PBEsol predicts that Hf3Ni4Zn2 (space group C2/m) has a ΔH<sub>f</sub> of -0.4 eV per atom.

r2SCAN predicts that Cu<sub>6</sub>Ga<sub>2</sub>BiSb (space group P-6m2) has a ΔH<sub>f</sub> of 0.2 eV per atom.

PBEsol gives NbV<sub>2</sub>Si (space group Ama2) an atomic volume of 14 Å3/atom.

MACE-MPA-0 (machine-learned potential) predicts that Fe<sub>4</sub>Ni<sub>5</sub> (space group I4/mmm) (remark: doubtful: the cell is unstable against strain in DFT) has an elastic stiffness coefficient c<sub>44</sub> of 117.4 GPa, a Poisson's ratio ν<sub>H</sub> in the Hill approximation of 0.312, a v<sub>L</sub> (polycrystal) of 5.841 km s⁻¹, a shear sound speed (polycrystalline) of 3.053 km s⁻¹ and a Debye temperature Θ<sub>D</sub> from the average sound velocity of 451.4 K.

OFR2 gives CoPt<sub>6</sub>Fe<sub>5</sub> (space group Cmmm) (under 10 GPa pressure) a D(E) averaged from about 0.4 eV below to about 0.4 eV above E<sub>F</sub> of 0.680 states/eV per atom, an electron spin polarization in an energy window around E<sub>F</sub> of -34.23 % and a largest local magnetic moment (spin contribution) of 2.969 Bohr magnetons.

LDA predicts that Pb<sub>2</sub>CdSnTe<sub>4</sub> (space group Imma) (Imma atomic arrangement with 46% mixed pairs) (remark: doubtful) has a D(E) averaged from about 0.4 eV below to about 0.4 eV above E<sub>F</sub> of 0.169 states/eV per atom.

r2SCAN gives La4IrO7 (space group C2/m) (-3% uniaxial strain along [010]) an atomic volume of 15 Å3/atom.

r2SCAN predicts that BaMgNi<sub>5</sub>P<sub>2</sub> (space group P4/mmm) ([110] axis strained uniaxially by +0.5%) has a D(E) averaged from about 0.2 eV below to about 0.2 eV above E<sub>F</sub> of 0.626 states/eV per atom, a strain-induced change in total energy of -0.002 meV atom⁻¹ and an axial stress under uniaxial loading (tensile positive) of 0.064 GPa.

r²SCAN+D3(BJ) predicts that skippenite (Bi<sub>2</sub>Se<sub>2</sub>Te) (space group R-3m) ([0001] axis strained uniaxially by +2.4%) has a strong-absorption edge at α = 10 × 10⁴ cm⁻¹ of 1.534 eV, a reflectance R at λ = 589 nm of 56.91 %, a refractive index n (λ = 589 nm) of 5.959, a k at 589 nm of 2.624, a refractive index n (λ = 193 nm) of 1.022 and a k at 193 nm of 1.521.

vdW-DF-C09 gives CuSnS3 (space group P21/m) a D(E) averaged from about 0.2 eV below to about 0.2 eV above E<sub>F</sub> of 0.320 states/eV per atom.

PBEsol predicts that In<sub>2</sub>Ga<sub>3</sub>Al<sub>2</sub>P<sub>7</sub> (space group R3m) (+1.5% strain along the [1-100] axis, no transverse cell relaxation) has a m<sub>e</sub>* of 0.12 m_e.

r2SCAN gives Mg<sub>3</sub>Ni<sub>2</sub>PdGa<sub>3</sub> (space group P-6) (+2% strain along the [11-20] axis, no transverse cell relaxation) a mean distance to the closest neighbouring atom of 2.596 Å, a minimum distance from Ga to its nearest neighbors of 2.517 Å and a largest Ga–ligand distance in the first coordination shell of 3.011 Å.

TM predicts that LaCoIn5 (space group P4/mmm) has a D(E) averaged from about 0.2 eV below to about 0.2 eV above E<sub>F</sub> of 0.398 states/eV per atom.

SCAN+rVV10 gives In<sub>2</sub>Al<sub>4</sub>P<sub>5</sub>Sb (space group P3m1) a reciprocal of the direction-averaged inverse hole effective mass of 0.280 m_e.

SevenNet-0 (machine-learned potential) predicts that LiNbO3-type MgTiO3 (space group R3c) has a lowest optical phonon frequency at Γ (imaginary shown as negative) of 217.7 cm⁻¹.

As measured, TaS2 (P63/mmc) has a volume of 19.18 Å³/atom (diffraction). rev-vdW-DF2 predicts that TaS<sub>2</sub> (space group Fmm2) has an atomic volume of 19 Å3/atom.